Calculated properties

r2SCAN+rVV10 gives gamma-InSe (space group R3m) a calculated band gap of 0.80 eV. Measurements on it find a band gap of 1.25 eV (γ, single crystal, 298 K, PL peak energy, exfoliated multilayer flake about 20 nm thick, photoluminescence).
HSE06 gives HgIO3 (space group #12) a calculated band gap of 3.22 eV.
r2SCAN gives LaOsSi (space group #62) (spin-restricted) a calculated band gap of 0.00 eV.
HSEsol predicts that Al2Se3 (space group Cc) has a calculated band gap of 2.86 eV. In experiments on Al2Se3 (Cc), the band gap is 3.1 eV (α, monoclinic).
r2SCAN gives ordered Hf0.75Zr0.25O2 (space group #6) a calculated band gap of 3.81 eV.
HSE06 gives Sc3C2Cl (space group #164) a calculated band gap of 1.26 eV.
PBE predicts that rhombohedral lanthanum aluminum oxide (space group #167) has a calculated band gap of 4.02 eV. Measurements on it find a band gap of 5.6 eV (single crystal, optical measurement).
r2SCAN predicts that Pt2Sn3Bi3 (space group #148) has a calculated band gap of 0.00 eV.
HSE06 gives sodium silanide (space group #160) a calculated band gap of 3.55 eV.
HSE06 predicts that CsAuSe (space group Cmcm) has a calculated band gap of 2.60 eV.
TASK predicts that lithium orthothiostannate (space group #88) has a calculated band gap of 3.10 eV. As measured, Li4SnS4 (orthorhombic, Pnma) has a band gap of 3.54 eV.
PBE gives K5SbTe (space group #123) a calculated band gap of 0.56 eV.
r2SCAN gives Rb2LiInF6 (space group #15) a calculated band gap of 6.26 eV.
HSE06 predicts that RbSbSe2 (space group #2) has a calculated band gap of 2.18 eV.
HSE06 predicts that MgBeN (space group R-3m) has a calculated band gap of 0.00 eV.
r2SCAN gives TiRu2Be (space group Fm-3m) a calculated band gap of 0.00 eV.
HSE06 predicts that Mn2SnS4 (space group #65) has a calculated band gap of 1.44 eV.
G0W0 with spin-orbit coupling predicts that KLiTe (space group #129) has a calculated band gap of 3.98 eV.
GW (G₀W₀@HSE06) gives K4Ca2Sb2Te (space group #139) (start: HSE06) a calculated band gap of 2.81 eV.
HSE06 gives NaYTeSe (space group #11) a calculated band gap of 2.02 eV.
HSE06 predicts that Zn2GaGe2As5 (space group C2) has a calculated band gap of 1.01 eV.
r2SCANh predicts that Ra2AcBiO6 (space group #87) has a calculated band gap of 3.44 eV.
HSE06 predicts that Cs2VSb2 (space group #72) has a calculated band gap of 1.08 eV.
PBE predicts that Ag2Te (space group Cmcm) has a calculated band gap of 0.32 eV. Experimentally, Ag2Te (P21/c) has a band gap of 0.06 eV (bulk).